Computed values

crystal  space group  case  measured  functional  remark  result
GaAl2B3N6  Cm  -3% uniaxial strain along [100]  -  SevenNet-0+D3(BJ) (machine-learned potential)  -  volume per atom 8.1 A^3/atom
HfTiO4  P21212  +1.5% shear strain between [100] and [010]  HfTiO4 (orthorhombic, Pbcn): optical gap 3.42 eV (nanostructure, nanocrystalline sputtered film, allowed indirect transition, optical transmission)  HSE06  -  theoretical band gap 4.30 eV
Co2HfSi2  I4/mmm  -  -  MACE-MPA-0 (machine-learned potential)  -  volume per atom 13.5 A^3/atom
Si₇C₃  Imm2, No. 44  -  -  GFN1-xTB (tight binding)  -  density of states within about 0.2 eV of the Fermi energy 0.259 states/eV per atom
Al2TeSe  P3m1  -  -  r2SCAN+D3(BJ)  -  formation enthalpy -0.58 eV per atom
Zn₃MgO₄  Pm, No. 6  P = 2 GPa  -  PBE  -  m_e* 0.21 m₀
Cu₂La  P6/mmm, No. 191  P = 3 GPa  -  PET-OMat-S (machine-learned potential)  -  wavenumber of the lowest-lying optical phonon at the Brillouin zone centre (negative if imaginary) 120.0 cm⁻¹
Mg₃PAs  Pmm2, No. 25  +1% (001) biaxial strain  -  PBEsol  -  total energy per atom referenced to zero strain 1.569 meV per atom; mean biaxial stress (tension positive) 1.103 GPa
GaInAsSb  Pmm2, No. 25  -  -  PBE  -  a 4.360 Å; b 4.393 Å; unit cell dimension c 6.232 Å; theoretical density 5.304 g/cm3; average nearest-neighbor distance 2.626 Å
Ga3Al3N5P  P3m1  -  -  r2SCAN  -  density of states within about 0.4 eV of the Fermi energy 0.044 states/eV per atom
Ge₇C  C2/m, No. 12  +2.25% (001) biaxial strain  -  r2SCAN  -  theoretical band gap 0.00 eV
TiSiC₂  P3m1, No. 156  -  -  r2SCAN  without LO-TO splitting  highest phonon wavenumber at q = 0 (without LO–TO splitting) 748 cm⁻¹
Ga₂NAs  P3m1, No. 156  -2.4% (0001) biaxial strain  -  PET-MAD-S 1.6 (machine-learned potential)  -  volume per atom 16.1 A^3/atom
Zr₂HfN₃  C2/m, No. 12  -  -  SevenNet-0 (machine-learned potential)  -  B_0 268 GPa
SbTaAs₂Cl₂  P3m1, No. 156  P = 8 GPa  -  PBE+D3(BJ)  -  density of states within about 0.2 eV of the Fermi energy 0.517 states/eV per atom
SiGeO4  P21  +3% biaxial strain in the (001) plane, other dimensions held  -  RPBE  -  m_e* 0.57 m₀
TlCr₂  I4/mmm, No. 139  +3% (001) biaxial strain  -  PBEsol  -  ε_⊥ (normal to the (001) plane) -3.817 %
NbOS  -  2D slab, strained +2.4% along both in-plane axes  -  PET-OMat-S (machine-learned potential)  -  total energy per atom referenced to zero strain 19.04 meV per atom; mean in-plane 2D stress (positive = tensile) 4.359 N/m
Zr₃TaC₂Ge₂  Cmm2, No. 35  -  -  r2SCAN  -  theoretical band gap 0.00 eV
BiNaS₂  R3̄m, No. 166  -  -  r2SCAN  doubtful  directional harmonic mean hole mass ⟨1/m_h*⟩⁻¹ 0.853 m₀
SnGe₃  P3̄m1, No. 164  -1.6% (0001) biaxial strain  -  RPBE  -  volume per atom 26.9 A^3/atom
Pb4SSeTe2  C2/m  -  -  LDA  -  volume per atom 29.3 A^3/atom
Rb2Au2I5Cl  Cm  -1% biaxial strain in the (100) plane  -  r2SCAN  -  maximum distance from Cl to its first-shell neighbors 2.337 Å; ε_⊥ (normal to the (100) plane) 0.489 %
Zn₄MgO₅  R3m, No. 160  -1.5% (0001) biaxial strain  Zn0.8Mg0.2O (alloy, Fm-3m): smallest direct gap 4.73 eV (film, abstract says band gap)  LDA  -  theoretical lowest direct bandgap 0.920 eV